We ran rVV10 on trigonal HfZrTiTe6 [P312] and found that its volume is 30.3 Å³/atom.
We ran PET-OMat-S (machine-learned potential) on NbNi4 [I4/m] and found that its volume is 12.1 Å³/atom.
We ran r²SCAN on monoclinic Ag4AuSn [C2] (-3.6% uniaxial strain along [001], other dimensions held) (remark: without LO-TO splitting) and found that its highest zone-center phonon is 176 cm-1.
When tetragonal W2B [I4/mcm] (+1.5% biaxial strain in the (110) plane) is calculated with PET-OMAD-S (machine-learned potential), the volume is 12.4 Å³/atom. In experiments on unstrained W2B (I4/mcm), the volume is 12.26 Å³/atom (diffraction).
We ran rVV10 on Pb2STe [R-3m] (at 2 GPa) and found that its volume is 30.2 Å³/atom.
When hexagonal Hf4C2SbP [P-6m2] is calculated with r²SCAN, the density of states within about 0.2 eV of the Fermi level is 0.439 states/eV per atom.
When monoclinic La2Ag3Zn [Cm] is calculated with GGA-PBEsol, the resistivity at 300 K is 49.8 μΩ cm.
When orthorhombic HfSn2GeO8 [Imm2] is calculated with LDA, the electron effective mass is 0.27 m_e.
We ran HISS on TiRhCu2 [P4/mmm] and found that its volume is 13.1 Å³/atom.
We ran LDA on rhombohedral InScO2 [R-3m] and found that its formation energy is -1.89 eV/atom.
When Nb5Ge [Cmmm] is calculated with GGA-PBEsol, the volume is 17.0 Å³/atom.
We ran PET-OMAD-S (machine-learned potential) on monoclinic YIn2GaN4 [Pm] and found that its lowest optical phonon at the zone centre (negative if imaginary) is 79.79 cm⁻¹.